Compound	Symmetry	System	Theory	Remark	Result	experiment
Sc<sub>4</sub>YN<sub>5</sub>	Immm	under +4.5% shear between [100] and [010]	PBEsol	-	energy relative to the unstrained cell 11.55 meV/atom; shear stress 6.960 GPa	-
LaYLu2O6	R32	-	MACE-MPA-0 (machine-learned potential)	-	lowest optical phonon at the zone centre (negative if imaginary) -171.4 cm⁻¹	-
AlGaInAs<sub>3</sub>	P3m1	-	r²SCAN+D3(BJ)	-	hole mass (harmonic mean over directions) 0.141 m_e	-
La2CoAlO6	P4/mmm	-	PBE	-	density of states within about 0.2 eV of the Fermi level 0.350 states/eV per atom; spin polarisation near the Fermi level -73.37 %	-
ZrSnGeSi3N8	R3m	+2.4% uniaxial strain along [0001]	PBEsol	-	electron effective mass 0.17 m_e	-
Cu<sub>3</sub>NbLi<sub>4</sub>O<sub>8</sub>	C2/m	-	revPBE	-	density of states within about 0.4 eV of the Fermi level 0.531 states/eV per atom; largest spin moment on one atom 0.001 μB	-
AlSc<sub>2</sub>InN<sub>4</sub>	P-4m2	-	MACE-MPA-0 (machine-learned potential)	-	formation energy -1.12 eV/atom	-
Fe<sub>3</sub>Pd	C2/m	constrained to the MnFe<sub>3</sub> lattice	PBE	-	density of states within about 0.4 eV of the Fermi level 1.377 states/eV per atom; largest spin moment on one atom 1.595 μB	-
half-Heusler BiNiY	-	-	r2SCAN	-	calculated smallest direct gap 0.870 eV	-
FeI<sub>2</sub>	-	freestanding sheet, both in-plane lattice constants changed by -1.2%	SevenNet-l3i5 (machine-learned potential)	-	energy relative to the unstrained cell 1.656 meV/atom; mean in-plane stress, positive in tension -0.470 N/m	-
AlGaCaTe<sub>4</sub>	I222	-	MACE-MPA-0 (machine-learned potential)	-	bulk modulus 26 GPa	-
Ge<sub>2</sub>SnSiN<sub>4</sub>	I-4	-	PET-OMAD-S (machine-learned potential)	-	formation energy 0.10 eV/atom	-
SnGe<sub>3</sub>S<sub>2</sub>Se<sub>2</sub>	Imm2	under 1 GPa	PBE	-	volume 22.8 Å³/atom	-
1T-HfS<sub>2</sub>	-	[11-20] axis strained uniaxially by +2%	PBE+D3(BJ)	-	energy relative to the unstrained cell 3.478 meV/atom; uniaxial stress, positive in tension 2.638 GPa	-
ZrHf<sub>2</sub>S<sub>6</sub>	P-3m1	under +1.5% shear between [11-20] and [1-100]	HSE06@PBE	-	calculated band gap 1.66 eV	-
L12 Fe<sub>3</sub>Ge	-	-	r2SCAN	-	magnetic moment 1.96 μB/atom	saturation moment per atom = 1.65 μB (cubic)
Ga<sub>2</sub>InAlO<sub>6</sub>	P-3m1	(0001)-plane biaxial strain: -0.5%	HSE06	-	calculated band gap 3.93 eV	-
Al<sub>3</sub>MnNi<sub>4</sub>	Im-3m	-	PBE	-	density of states within about 0.2 eV of the Fermi level 0.566 states/eV per atom; spin polarisation near the Fermi level -22.67 %; largest spin moment on one atom 3.245 μB	-
Ti<sub>4</sub>LaCa<sub>2</sub>LiO<sub>12</sub>	I4/mmm	-	LDA	doubtful	hole mass (harmonic mean over directions) 2.084 m_e	-
TiSi3O8	C2/m	-	PBE0	-	calculated band gap 4.31 eV	-
rock-salt SrS	Fm-3m	-	PET-MAD-S 1.6+D3(BJ) (machine-learned potential)	-	volume 27.2 Å³/atom	volume = 27.26 Å³/atom (diffraction)
ZrSiC<sub>2</sub>	R3m	-	PBEsol	-	calculated band gap 0.94 eV	-
ScTaFe2	Fm-3m	on the lattice of TiTaFe2	PW91	-	magnetic moment 0.00 μB/atom	-
BaSrHfTiO6	Pmm2	-	PBEsol	-	shear modulus (Hill average) 91.06 GPa; Young's modulus (Hill average) 227.8 GPa	-